formula  space group  system  method  remark  highest phonon wavenumber at q = 0 (without LO–TO splitting) [cm⁻¹]  observed
C15 NbCo2  Fd-3m  +1% uniaxial strain along [111]  SevenNet-0 (machine-learned potential)  without LO-TO splitting  297  -
TeBr3  No. 8  -  HSE06+D3  without LO-TO splitting  238  -
TaSe2  No. 166  +1% isotropic strain within the (0001) plane  optB88-vdW  without LO-TO splitting  251  -
TiNbWAl9  No. 42  -  PET-OMAD-S (machine-learned potential)  without LO-TO splitting  386  -
Mg4PdAl  No. 97  -  PET-OMat-S (machine-learned potential)  without LO-TO splitting  321  -
Sb2Te5  No. 43  -  r²SCAN  without LO-TO splitting  194  -
In4AlP4Sb  No. 44  under uniaxial strain of +1.5% in the [010] direction, other dimensions fixed  GGA-PBEsol  without LO-TO splitting  378  -
PtAgZn2  No. 225  -  HISS  without LO-TO splitting  173  -
Au5Al3  No. 65  -  HSE  without LO-TO splitting  283  -
Li2BaCaP2  No. 164  -  optB88-vdW  without LO-TO splitting  425  -
CaTe2  No. 140  -  PET-OMAD-S (machine-learned potential)  without LO-TO splitting  182  -
CsInSe  No. 63  -  PET-MAD-S 1.6 (machine-learned potential)  without LO-TO splitting  171  -
GaAl2B2P5  No. 160  -  r²SCAN  without LO-TO splitting  760  -
ZnZr3Ti2  No. 123  -  GGA-PBEsol  without LO-TO splitting  230  -
BiSbAlS4Br  No. 8  -1.6% isotropic strain within the (001) plane  MACE-MPA-0+D3(BJ) (machine-learned potential)  without LO-TO splitting  352  -
ZrAuCl6  No. 2  -  r²SCAN+D3(BJ)  without LO-TO splitting  344  -
CdHg2ZnTe4  P-4m2  -  PET-OMat-S (machine-learned potential)  without LO-TO splitting  164  -
TiVSi  No. 129  -  HSE  without LO-TO splitting  419  -
Sc2SiGeTe6  No. 146  -  MACE-MPA-0+D3(BJ) (machine-learned potential)  without LO-TO splitting  386  -
Sn2SiGeO8  No. 119  -  r²SCAN  without LO-TO splitting  970  -
Rh4Ni  I4/m  at 10 GPa  GGA-PBEsol  without LO-TO splitting  259  -
Y2Cu2Te  No. 187  -  PET-OMat-S (machine-learned potential)  without LO-TO splitting  226  -
wurtzite BAs  No. 186  -  GGA-PBEsol  without LO-TO splitting  701  BAs (zinc blende, F-43m): highest zone-centre phonon 698 cm⁻¹ (single crystal, 294 K, Raman spectroscopy)
ordered Hf0.5Zr0.5Mn2  No. 216  under uniaxial strain of +1% in the [110] direction, other dimensions fixed  PET-OMat-S (machine-learned potential)  without LO-TO splitting  306  -
ordered Ga0.4Al0.6As  No. 44  -  GGA-PBEsol  without LO-TO splitting  360  -
RbKLi2Se2  No. 99  -  GGA-PBEsol  without LO-TO splitting  365  -
omega-phase Ti  -  +0.75% uniaxial deformation along [0001]  HSE  without LO-TO splitting  248  -
NaBC  No. 187  -  r²SCAN  without LO-TO splitting  1075  -
FeCuS  No. 129  -  GGA-PBEsol  doubtful; without LO-TO splitting  419  -
C15 TiCr2  -  under uniaxial strain of +1% in the [111] direction, other dimensions fixed  PET-OMat-S (machine-learned potential)  without LO-TO splitting  406  -
ordered BBr0.5I2.5  No. 6  at 8 gigapascals  optB88-vdW  without LO-TO splitting  746  -
HfZrCoNi  No. 38  +2% isotropic strain within the (001) plane  GGA-PBEsol  without LO-TO splitting  218  -